SCAN+rVV10 gives NbS (P-6m2) a DOS within ~0.2 eV of EF of 0.590 states/eV per atom and an average vF of 5.959 10⁵ m/s.

SevenNet-l3i5 (machine-learned potential) predicts that TiTa2Al2 (P4/mbm) has a lowest Γ-point phonon frequency excluding acoustic modes (imaginary reported as negative) of 62.79 cm⁻¹.

SevenNet-0+D3(BJ) (machine-learned potential) gives In2GaBNP3 (P1) (biaxially strained by +2% in the (010) plane) a mean atomic volume of 18 Å³/atom.

DFT-LDA predicts that RuCo2Ni2 (C2/m) has a DOS within ~0.2 eV of EF of 1.527 states/eV per atom, a DOS spin polarization near EF of -17.33 % and a highest spin moment of any atom of 1.473 Bohr magnetons.

MS0 gives MoGaOF2 (P4/mmm) (remark: doubtful) a highest spin moment of any atom of 0.956 Bohr magnetons.

HISS+SOC gives Ti6Ge2Pt (P-62m) a DOS within ~0.2 eV of EF of 0.607 states/eV per atom.

DFT-LDA predicts that Si5Ge6C (Pm) (at 6 GPa) has a DOS within ~0.4 eV of EF of 0.070 states/eV per atom.

HSE06+D3 predicts that C14H4S12 (P-1) (uniaxial [010] strain of +3%) (remark: doubtful: the cells may differ in a second way, such as a distortion that only some of them made, so their differences needn't come from the stated change) has a mean atomic volume of 16 Å³/atom. In the lab, unstrained C14H4S12 (P-1) shows a volume of 15.67 Å³/atom (292 K, diffraction).

evGW@r2SCAN gives ZnScAlSe2Te2 (C2) a computed direct gap Eg,dir of 2.953 eV.

PET-OMat-S (machine-learned potential) gives TaAgGa2 (P4/mmm) (in the TaCuGa2 lattice) a G_VRH of 90.30 GPa, a Hill Young's modulus EH of 237.9 GPa, an elastic modulus C11 of 313.8 GPa, an elastic modulus C12 of 205.2 GPa, an elastic modulus C13 of 150.7 GPa and an elastic modulus C33 of 317.7 GPa.

LAK predicts that Ti6Al2O (P-3m1) (at 9 GPa) has a mean atomic volume of 15 Å³/atom.

DFT (PBEsol) predicts that YScAu2Si2 (P3m1) has an enthalpy of formation of -0.9 eV atom⁻¹.

PET-OMat-S (machine-learned potential) gives Sc4PSeS2 (P2/m) (remark: without LO-TO splitting) a highest Γ-point phonon frequency of 346 cm⁻¹.

SCAN0 predicts that Li2HgSiS3Se (P1) (remark: doubtful: it includes the strain energy of another functional's geometry) has a ΔE relative to the Cm ordered structure (67% unlike pairs) of -3.978 meV atom⁻¹.

r2SCAN+D3(BJ) gives C3S8 (P-1) (P = 1 GPa) an a-axis length of 4.201 Å, a b of 9.015 Å, a lattice parameter c of 11.51 Å, a ρ_calc of 2.299 g/cm^3, a ⟨dNN⟩ of 1.742 Å and a shortest S nearest-neighbour distance of 1.646 Å. In experiments on C3S8 (P-1), a = 4.42, b = 9.136, c = 11.762 Å (X-ray diffraction, on the paper's own axes).

rVV10 gives C8H8N2S2 (C2/c) (P = 3 GPa) (remark: doubtful) an effective mass of electrons of 1.32 m0.